First-principles data

compound; space group; case; method; bulk modulus [GPa]; measured
Ba2TiPbO6; P4/mmm, #123; -; MACE-MPA-0+D3(BJ) (machine-learned potential); 139; -
Ba2NbTiO6; P4/mmm, #123; -; MACE-MPA-0 (machine-learned potential); 158; -
Ti; Fm-3m; -; PBEsol; 117; Ti (P63/mmc): bulk modulus 105.1 GPa (isothermal)
SnPtS4; P2/m, #10; -; PET-MAD-S 1.6+D3(BJ) (machine-learned potential); 46; -
CrFeCo6Si8; R3, #146; -; SevenNet-l3i5 (machine-learned potential); 192; -
Ag; Fm-3m; -; PBE; 93; bulk modulus 103.6 GPa (single crystal, from (C11+2C12)/3, ultrasonic)
zinc-blende HgSe; F-43m; on the lattice of CdSe; PBE; 49; HgSe (zinc blende, F-43m): bulk modulus 51.6 GPa (high-pressure elastic constant measurement)
TaCu; Pm-3m, #221; started as CsCl type; PBE; 187; -
SnGe2SiO8; Pmmm, #47; -; rigid-ion Morse (force field); 270; -
ordered AlP0.5As0.5; Cm, #8; -; PBE; 75; -
Se; P3121, #152; -; PBE+D3; 20; Se (phase not stated): bulk modulus 9.1 GPa (298 K, isothermal)
In5BP6; Cm, #8; -; PBEsol; 75; -
ordered Sn0.2Si0.8C; I-4m2, #119; -; GFN1-xTB (tight binding); 196; -
RbSn2AsBr2; P-6m2, #187; -; PET-OMat-S (machine-learned potential); 25; -
AlN; P63/mmc, #194; -; PET-MAD-S 1.6 (machine-learned potential); 248; AlN (P63mc): bulk modulus 201 GPa
CdZn2S3; P3m1; -; Stillinger-Weber (force field); 82; -
Y2LuScO6; P-6m2, #187; -; SevenNet-l3i5 (machine-learned potential); 146; -
BaAu4As2; R-3m; -; MACE-MPA-0 (machine-learned potential); 54; -
ordered In0.75Ga0.25Se; P3m1, #156; -; PBE+D3(BJ); 27; -
Cd5S2Se2Te; I4mm, #107; -; PET-MAD-S 1.6 (machine-learned potential); 57; -
ordered Ta0.8Nb0.2C; R-3m, #166; -; PET-OMat-S (machine-learned potential); 310; -
Ru4HgPb; P-6m2; -; MACE-MPA-0 (machine-learned potential); 189; -
Ni2MnTl; Fm-3m; -; PBE; 126; -
V3WC4; Pm-3m, #221; -; MACE-MPA-0 (machine-learned potential); 360; -
SnPbSi6; R3m, #160; -; PBE; 65; -
NbCrN2; P3m1, #156; -; PET-OMat-S (machine-learned potential); 196; -
osbornite (TiN); -; -; PBEsol; 303; bulk modulus 277 GPa
ReSTe; R3m, #160; -; PBE+D3(BJ); 55; -
PbHgTe2; R-3m, #166; -; vdW-DF-cx; 50; -
Fe3Co2Mn; P-3m1; -; SevenNet-0 (machine-learned potential); 84; -
InAl2P2As; P3m1, #156; -; GFN1-xTB (tight binding); 66; -
CsBaBr3; Pnma; -; PET-OMat-S (machine-learned potential); 13; -